Calculated properties

DFT-r2SCAN gives cubic PdPt$_{7}$ (Fm-3m) a density of 20.08 g/cm³, an energy above competing phases of -3 meV/atom and a cohesive energy of 5.50 eV/atom.
a hydrogen-like model (on r2SCAN's band mass) gives H at an interstitial site in orthorhombic Cd$_{2}$GeAs$_{4}$ (Pnma) (remark: a hydrogen-like estimate) a defect's donor level by HSE06, below the conduction-band bottom of 0.01 eV and a defect's deepest level by HSE06, from the nearer band edge of 0.01 eV.
DD-r2SCANH with spin-orbit coupling gives orthorhombic Bi$_{2}$TiO$_{5}$ (Pnma) an excess of the least direct gap over the band gap by DD-r2SCANH of 0.28 eV.
HSE06 with spin-orbit coupling where it matters, averaged at 300 K, over all directions predicts that monoclinic SrSn$_{3}$Se$_{4}$ (Pm) has a mean hole mass in HSE06 of 0.28 mₑ.
the study of doping limits (r2SCAN+rVV10, against HSE06's band edges) gives cubic ordered Mg$_{0.25}$Zn$_{0.75}$S (P-43m) a n-type doping limit below the conduction-band bottom of 0.20 eV and a p-type doping limit above the valence-band top of -0.08 eV.
DFT-r2SCAN predicts that the (101) surface of ReGaGe (P4/nmm) has a surface energy of 2.00 J/m2.
r2SCAN+rVV10 predicts that a neutral Te-site vacancy in orthorhombic La$_{2}$InTe (Cmcm) has a change of the net moment by a vacancy of 0.00 μB.
DFT-r2SCAN gives the (101) surface plane of orthorhombic Y$_{6}$Co$_{2}$Hg (Immm) a work function of 3.50 eV.
DFT-r2SCAN gives the (310) surface plane of tetragonal Cd$_{4}$BeTe$_{5}$ (I-4) a surface energy of 0.38 J/m2.
a Pourbaix diagram (r2SCAN, with tabulated energies of ions and oxides) predicts that trigonal HfZr$_{2}$C$_{3}$ (P-3m1) (pH: 7) has a driving force to decompose in water at pH 7 and 1.23 V of 6.66 eV per atom, a share of its atoms other than O and H that dissolve or leave as gas at pH 7 and 1.23 V of 50 % and a volume of the solids with oxygen that it turns into at pH 7 and 1.23 V, over its own of 1.4.
DFT (LDA) gives HoTiGe (P4/nmm) a mean surface energy of the equilibrium shape of 1.43 J/m², a share of the equilibrium shape on its main form of face of 39.2 %, a flatness of the equilibrium shape of 1.72, an elongation of the equilibrium shape of 1, a sphericity of the equilibrium shape of 0.88 and a formation energy of a 5 nm particle of -0.513 eV per atom.
r2SCAN+rVV10 gives TlEr3Te2 (Immm) an energy of formation of -1.20 eV/atom.
DFT-HSE06 predicts that orthorhombic Ba$_{2}$ZnAs$_{2}$ (Ibam) has a calculated least direct gap of 1.33 eV.
DFT-HSE06 gives triclinic CaZn$_{15}$V$_{16}$O$_{48}$ (P1) a calculated band gap of 2.05 eV.
r2SCAN+U gives a neutral V vacancy in Mg3Fe4V6O24 (P-1) a change of the net moment by a vacancy of 1 μB.
the study of a defect (r2SCAN, against HSE06's band edges) predicts that a Ge-for-P substitution in cubic ordered Ga$_{0.75}$Al$_{0.25}$P (P-43m) has a defect's formation energy in mid-gap, under the growth that favours it of 0.57 eV.
DFT-r2SCAN gives the (111) surface plane of monoclinic Zr$_{2}$BeAs (P2$_{1}$/m) a surface energy of 1.79 J/m2.
DFT-HSE06 gives monoclinic Cu$_{2}$ZnSiSe$_{4}$ (Pc) a calculated least direct gap of 2.05 eV, a calculated band gap with spin-orbit coupling of 1.98 eV, a density of 5.16 g/cm³ and an energy above competing phases of -18 meV/atom. Measurements on it find a band gap of 2.22 eV (wurtz-kesterite, direct). Measurements on Cu2ZnSiSe4 (Pmn21) find a density of 5.25 g/cm³.
G0W0@r2SCAN predicts that orthorhombic BaLa$_{2}$O$_{4}$ (Pnma) has a calculated band gap by G0W0 of 5.02 eV.
DFT-r2SCAN predicts that CoNi8Sn2S2 (I-4m2) (remark: the magnetic order is undecided) has a largest atomic moment of 1.66 μB, a magnetisation of 0.00 T, a size of the spin polarisation at Fermi level of 0.00 % and a lead of parallel spins over the best other order of -1 meV per magnetic atom.
an optimally tuned hybrid (PBE-based) gives GaAlAsP (R3m) a tuned share of exact exchange at short range of 30.4 % and a spread of the Wannier function that it's tuned on of 2.93 Å².
r2SCAN+rVV10 predicts that the (10-11) surface of β-Mg3As2 (P-3m1) has a surface energy of 0.68 J/m2.
DFT-r2SCAN predicts that hexagonal Ti$_{24}$Al$_{8}$C$_{16}$O (P-6m2) (spin-unpolarized) has an energy of formation of -0.94 eV/atom.
DFT-r2SCAN predicts that the (111) surface plane of orthorhombic BaCu$_{3}$O$_{4}$ (Cmmm) has a surface energy of 0.70 J/m2.
r2SCANh gives triclinic Ga$_{24}$Al$_{7}$SbN$_{32}$ (P1) (spin-unpolarized) a calculated band gap of 1.57 eV.
DFT-PBEsol predicts that tetragonal Hf$_{2}$Al (I4/mcm) has a shear modulus of 53 GPa and a Young's modulus of 137 GPa.
DFT-r2SCAN predicts that the (101) surface plane of monoclinic Fe$_{7}$Ti$_{3}$O$_{15}$ (Cc) (remark: may be polar) has a surface energy of 1.01 J/m2.
DFT-r2SCAN predicts that hexagonal Zr$_{5}$CuSn$_{3}$ (P6$_{3}$/mcm) has an energy of formation of -0.59 eV/atom.
r2SCAN+rVV10 gives Sc3Te2Se2 (C2/m) a bulk modulus of 57 GPa.
DFT-r2SCAN gives tetragonal CaCu$_{4}$Si$_{3}$ (P4/mmm) a net moment of 0.00 μB/atom.
DFT-r2SCAN predicts that rhombohedral Fe$_{3}$ZnC (R-3m) has a volume of 11.3 Å³/atom.
DFT-r2SCAN predicts that orthorhombic CeHf$_{2}$N$_{4}$ (Cmcm) has a density of 10.19 g/cm³, an energy above competing phases of 5 meV/atom, a cohesive energy of 6.95 eV/atom and a states at Fermi level of 0.01 per eV per atom.